Computed values

crystal & symmetry & system & functional & mean atomic volume [Å³ per atom] & expt. \\
\hline
monoclinic ordered TiS$_{1.75}$Te$_{0.25}$ & Pm, monoclinic & under biaxial strain of +2% in the (001) plane & PBE+D3(BJ) & 19.8 & - \\
monoclinic HfGe$_2$SiO$_8$ & C2/m, monoclinic & - & r²SCAN & 9.6 & - \\
BaNiO3-type BaTiS$_3$ & - & - & WC & 22.1 & volume 22.92 Å³/atom (diffraction) \\
Pd3Nb2Se8 & Pbam & - & MACE-MPA-0+D3(BJ) (machine-learned potential) & 22.0 & - \\